Simulation summary

crystal; space group; case; theory; remark; result; measured
Y2ScInN4; R3m, no. 160; (11-20) in-plane biaxial strain of +2.4%; WC; -; mh* (harmonic average over directions) 0.438 m0; -
wurtzite silicon carbide; -; initial structure: wurtzite; hybrid DFT (HSE06); -; theoretical minimum vertical band gap 5.035 eV; SiC (cubic, F-43m): smallest direct gap = 6.0 eV (300 K)
Sc2Ge2Se5; P-3m1, no. 164; -; hybrid DFT (HSE06); -; theoretical band gap 1.18 eV; -
Cu2CoPtAl4; Cmmm, no. 65; -; DFT (LDA); -; net magnetization 0.03 μB per atom; -
HfWO5; I4mm; -; PW91; doubtful; mh* (harmonic average over directions) 1.607 m0; -
Hf2Ta3C5; R-3m; -0.5% uniaxial strain along [1-100]; revTPSS; -; density of states within about 0.2 eV of the Fermi energy 0.249 states/eV per atom; -
cubic perovskite CaNbO3; Pm-3m; -; DFT (PBEsol); without LO-TO splitting; maximum zone-center phonon frequency (no LO-TO splitting) 663 cm^-1; -
FePd9; P-6m2, no. 187; lattice parameters set to FeCo9 values; DFT (PBE); -; "average nearest-neighbor distance 2.448 Å; mean bond length between the Pd site and its 12 nearest neighbours 2.496 Å"; -
AlBNSb; P-6m2; -; DFT (PBEsol); -; theoretical band gap 0.00 eV; -
CaSnO2; Pmma; -; SCAN; -; mh* (harmonic average over directions) 0.466 m0; -
Ni2In3; P-3m1, no. 164; P = 4 GPa; PBE+SOC; -; density of states within about 0.2 eV of the Fermi energy 0.318 states/eV per atom; -
OsRuAs4; P2/m, no. 10; -; GLLB-SC; doubtful; me* 0.32 m0; -
LiAgSn2; P-3m1; -; LAK; -; "density of states within about 0.2 eV of the Fermi energy 0.357 states/eV per atom; Fermi-surface average of vF 9.838 10⁵ m/s"; -
SnSi2O6; C2, no. 5; uniaxial strain ∥ [001]: -2%; DFT (PBEsol); -; me* 0.56 m0; -
Ga2STe2; -; isolated sheet; MACE-MPA-0 (machine-learned potential); -; minimum optical phonon frequency ω_min at the Γ point (imaginary modes negative) -38.07 cm^-1; -
ordered In0.25Al0.75As; P2/m, no. 10; P = 7.5 GPa; DFT (r2SCAN); -; cell volume per atom 18.1 Å³/atom; -
AlB6N7; Fmm2, no. 42; P = 4 GPa; GFN1-xTB (tight binding); -; theoretical band gap 3.02 eV; -
Li2Ba3V4O13; I4/mmm, no. 139; -; PBE+U; -; "cell length a 3.924 Å; unit-cell parameter c 33.49 Å"; -
InPbTe; R-3m, no. 166; P = 4.5 GPa; DFT (LDA); -; cell volume per atom 31.7 Å³/atom; -
RbAgCl2; P-3m1, no. 164; -; DFT (PBE); -; mh* (harmonic average over directions) 1.655 m0; -
aluminum monoselenide; -; isolated sheet, +0.75% uniaxial strain along the shortest lattice vector; PBEsol+D3(BJ); -; E_vac − E_CBM 3.55 eV; -
galena (lead sulphide); Fm-3m, no. 225; initial structure: R3m; DFT (PBEsol); -; bulk modulus B 60 GPa; bulk modulus = 58.6 GPa (295 K, Voigt-Reuss-Hill average of measured elastic constants)
CoCuSn2; Pmn21, no. 31; -; PET-OMat-S (machine-learned potential); -; cell volume per atom 17.2 Å³/atom; -
zinc-blende boron phosphide; F-43m, no. 216; -; DFT (PBEsol); -; me* 0.31 m0; electron mass = 0.67 m_e (zincblende, 300 K)
h-boron nitride; P63/mmc, no. 194; -; hybrid DFT (HSE06); -; theoretical minimum vertical band gap 4.838 eV; BN (hexagonal (h-BN), P63/mmc): smallest direct gap = 6.4 eV (film, 300 K, photocurrent spectroscopy)
Pb2MgIrO6; Fm-3m; -; DFT (LDA); -; density of states within about 0.2 eV of the Fermi energy 0.518 states/eV per atom; -
Ga2Al2N3P; Pm, no. 6; -; DFT (PBEsol); -; cell volume per atom 12.9 Å³/atom; -
ordered Si0.5Sn0.25Ge0.25; P-4m2, no. 115; -; MACE-MPA-0 (machine-learned potential); -; bulk modulus B 70 GPa; -
ordered Ga0.75Al0.25N; P3m1, no. 156; (10-10) in-plane biaxial strain of +1%; DFT (PBEsol); -; me* 0.20 m0; -
rhombohedral aluminium carbide; -; -; HSEsol; -; theoretical band gap 2.14 eV; band gap = 3.0 eV (approximate value)
ordered Ge0.5Si4.5C; Cm, no. 8; (010) in-plane biaxial strain of +3%; DFT (r2SCAN); -; "maximum first-shell C–neighbour separation r_max 2.078 Å; lattice strain Δd/d0 of the (010) planes -1.503 %"; -
fluorite-type nickel disilicide; -; -; DFT (PBEsol); without LO-TO splitting; maximum zone-center phonon frequency (no LO-TO splitting) 330 cm^-1; -